Calculated properties

B1 barium telluride; r2SCAN; calculated lowest direct band-gap energy E_dir: 2.340 eV
CdZnSe₂ in #160; HSE06@PBE; calculated lowest direct band-gap energy E_dir: 1.425 eV; vs experimental value: CdZnSe2 (alloy, F-43m): band gap = 2.1 eV (experimental value quoted from Adachi's 2009 compilation)
GaAlNP(112̄0) surface in #156, 8.7 Å thick; HSE03; calculated lowest direct band-gap energy E_dir: 1.350 eV
WSeTe in #164, isolated sheet, 1-layer-thick film; PBE+rVV10L; calculated lowest direct band-gap energy E_dir: 1.499 eV
MgZnO₂(110) surface in #123, 4.2 Å thick; HSE06@PBE; calculated lowest direct band-gap energy E_dir: 4.187 eV; vs experimental value: MgZnO2 (alloy, P63mc): band gap = 4.5 eV (film)
rutile-type silica(110) surface, 5.9 Å thick; HSE06@PBE; calculated lowest direct band-gap energy E_dir: 6.115 eV; vs experimental value: bulk SiO2 (P42/mnm): optical gap = 8.75 eV (single crystal, 290 K, optical absorption threshold)
GeSb₂Se₂Te₂ in #160; PBE (remark: doubtful: the gap is so narrow that the bands may be crossed or inverted); calculated lowest direct band-gap energy E_dir: 0.189 eV
cubic diamond (carbon), (110) slab, 18.9 Å thick hydrogen-passivated film; vdW-DF2; calculated lowest direct band-gap energy E_dir: 2.843 eV; vs experimental value: bulk C (diamond, Fd-3m): smallest direct gap = 7.35 eV
GaAl2P3 in Imm2, (010) surface, 11.7 Å film; r2SCAN; calculated lowest direct band-gap energy E_dir: 2.094 eV
wurtzite aluminum arsenide(101̄0) surface, 10.4 Å thick; PBEsol; calculated lowest direct band-gap energy E_dir: 1.590 eV; vs experimental value: bulk AlAs (F-43m): smallest direct gap = 3.0 eV (298 K)
Al₂PAs(112̄0) surface in #160, 11.9 Å thick; HSEsol; calculated lowest direct band-gap energy E_dir: 2.185 eV
Pb4SnSe5 in I4/mmm, (100) surface, 4.3 Å film; r2SCAN+rVV10; calculated lowest direct band-gap energy E_dir: 1.597 eV
monoclinic indium germanate(110) surface, 5.3 Å thick; PBE; calculated lowest direct band-gap energy E_dir: 1.677 eV; vs experimental value: bulk In2Ge2O7 (C2/m): band gap = 4.43 eV
wurtzite aluminum nitride(101̄0) surface in #186, 10.8 Å thick; HSE06@PBE; calculated lowest direct band-gap energy E_dir: 3.997 eV; vs experimental value: bulk AlN (adamantine, P63mc): band gap = 6.2 eV (300 K)
chalcopyrite magnesium silicon arsenide(110) surface, 6.3 Å thick; HSE06@PBE; calculated lowest direct band-gap energy E_dir: 0.941 eV; vs experimental value: bulk MgSiAs2 (I-42d): band gap = 1.83 eV
TaVO₅(010) surface in #11, 5.6 Å thick; HSE06; calculated lowest direct band-gap energy E_dir: 3.670 eV
β-gallium selenide in #194, isolated sheet, 1-layer-thick film; HSE06@PBE; calculated lowest direct band-gap energy E_dir: 2.963 eV; vs experimental value: bulk GaSe (P63/mmc): smallest direct gap = 1.97 eV (powder, diffuse reflectance)
InGaS₂ in #160, isolated sheet, layer count 3; HSE06; calculated lowest direct band-gap energy E_dir: 2.059 eV
ScInN₂(110) surface in #123, 11.5 Å thick; LDA (remark: doubtful: the gap is so narrow that the bands may be crossed or inverted); calculated lowest direct band-gap energy E_dir: 0.595 eV
gamma-Y2Si2O7 in P21/c, (010) surface, 5.4 Å film; HSE06@PBE; calculated lowest direct band-gap energy E_dir: 5.498 eV
tin(IV) fluoride in #139, isolated sheet, layer count 2; HSE06@PBE; calculated lowest direct band-gap energy E_dir: 6.270 eV
3C-SiC in F-43m, (110) surface, 7.7 Å film, hydrogen-capped; PBE0@PBE; calculated lowest direct band-gap energy E_dir: 3.790 eV; vs experimental value: bulk SiC (3C, F-43m): smallest direct gap = 6.0 eV (298 K)
NaLi5P2 in P3m1, (11-20) surface, 8.6 Å film; HSE06; calculated lowest direct band-gap energy E_dir: 1.672 eV
lithium metagermanate in #36; PBE+D3; calculated lowest direct band-gap energy E_dir: 3.872 eV; vs experimental value: optical gap = 6.0 eV